orthorhombic hafnium tantalum oxide (HfTa3O8) (space group No. 47), -4.5% uniaxial deformation along [010] by DFT-r2SCAN -> atomic volume 11.7 Å³/atom
monoclinic titanium tantalum niobium oxide (TiTa2NbO8) (space group No. 12) by DFT-PBE -> atomic volume 11.7 Å³/atom
Sn2GeTe3 (space group P-3m1), -1% biaxial strain in the (11-20) plane by DFT-r2SCAN -> atomic volume 30.1 Å³/atom
cubic intermetallic FeCoNi2 (space group No. 216), at 9 GPa by DFT-PBE -> atomic volume 10.7 Å³/atom
tetragonal Cd2STe (space group No. 115) by DFT-r2SCAN -> atomic volume 30.1 Å³/atom
rhombohedral intermetallic TiTaNb2Co8 (space group No. 160), (0001) plane strained biaxially by +3% by DFT-r2SCAN -> atomic volume 12.7 Å³/atom
MgZn3O4 (space group Cc) by SevenNet-0+D3(BJ) (machine-learned potential) -> atomic volume 12.1 Å³/atom
rhombohedral InGaSeTe (space group No. 160), (0001) plane strained biaxially by +0.5% by PBE+D3(BJ) -> atomic volume 29.5 Å³/atom
trigonal GeSiCSn (space group No. 156), +3.6% uniaxial deformation along [0001] by PBE+D3(BJ) -> atomic volume 19.1 Å³/atom
In2GaAlO6 (space group Cm), -0.5% biaxial strain in the (100) plane by DFT-PBE -> atomic volume 12.1 Å³/atom
monoclinic magnesium zinc aluminum nitride (Mg3Zn3Al4N8) (space group No. 5), -3% uniaxial deformation along [010] by DFT-r2SCAN -> atomic volume 11.1 Å³/atom
hexagonal strontium lead phosphide (SrPbP) (space group No. 187), at 6 GPa by DFT-PBE -> atomic volume 26.2 Å³/atom
cubic perovskite strontium cobaltate, (001) plane strained biaxially by -2% by MACE-MPA-0 (machine-learned potential) -> atomic volume 11.6 Å³/atom; vs measured: unstrained SrCoO3 (Pm-3m): volume 11.23 Å³/atom (diffraction)
EuCrBC (space group Pmmn) by PBE+U -> atomic volume 13.5 Å³/atom
trigonal InGaNAs (space group No. 156) by DFT-PBEsol -> atomic volume 18.8 Å³/atom
Co2NI (space group P3m1) by MACE-MPA-0 (machine-learned potential) -> atomic volume 16.2 Å³/atom
rhombohedral Ti2CN (space group No. 166), +3% uniaxial deformation along [1-100] by PET-MAD-S 1.6 (machine-learned potential) -> atomic volume 10.0 Å³/atom
BaSrNb2O6 (space group P4/mmm) by MACE-MPA-0 (machine-learned potential) -> atomic volume 13.9 Å³/atom
Co2Ni2SiGe3 (space group Pm), -3% uniaxial strain along [010] by MACE-MPA-0 (machine-learned potential) -> atomic volume 13.0 Å³/atom
tetragonal chromium titanium nitride (CrTiN2) (space group No. 123) by DFT-PBE -> atomic volume 9.3 Å³/atom
rhombohedral gallium lead telluride (GaPbTe) (space group No. 166) by r²SCAN+rVV10 -> atomic volume 31.9 Å³/atom
monoclinic YInGa4Al2N8 (space group No. 6), -2.4% uniaxial deformation along [100] by DFT-PBEsol -> atomic volume 12.2 Å³/atom
AlTaO4 (space group Cmc21), at 10 GPa by DFT-PBEsol -> atomic volume 11.1 Å³/atom; vs measured: AlTaO4 (C2/m) at ambient pressure: volume 11.73 Å³/atom (diffraction)
monoclinic sodium zinc orthosilicate (space group No. 7), (001) plane strained biaxially by +2.4% by MACE-MPA-0 (machine-learned potential) -> atomic volume 13.4 Å³/atom; vs measured: unstrained Na2ZnSiO4 (Pc): volume 12.51 Å³/atom (diffraction)
Li4SnCO6 (space group C2), at 16 GPa by PET-OMat-S (machine-learned potential) -> atomic volume 9.1 Å³/atom
La3Si2 (space group P4/mbm) by PET-OMat-S (machine-learned potential) -> atomic volume 28.0 Å³/atom
tetragonal Al2PSb (space group No. 115) by DFT-PBE -> atomic volume 25.2 Å³/atom
orthorhombic calcium rhodium cobalt boride (Ca2Rh3Co2B4) (space group No. 69) by DFT-PBE -> atomic volume 12.8 Å³/atom
orthorhombic hafnium zirconium niobium oxide (HfZr2NbO8) (space group No. 25), (001) plane strained biaxially by +3.6% by PET-OMat-S (machine-learned potential) -> atomic volume 12.0 Å³/atom
Nb3VO8 (space group Cmmm), -1.2% uniaxial strain along [001] by DFT-r2SCAN -> atomic volume 11.4 Å³/atom
monoclinic Cu4SnSiO8 (space group No. 10), (001) plane strained biaxially by +1.5% by PET-OMat-S (machine-learned potential) -> atomic volume 10.7 Å³/atom
beta-LiAl (space group Fd-3m), +3% uniaxial strain along [001] by DFT-PBE -> atomic volume 16.2 Å³/atom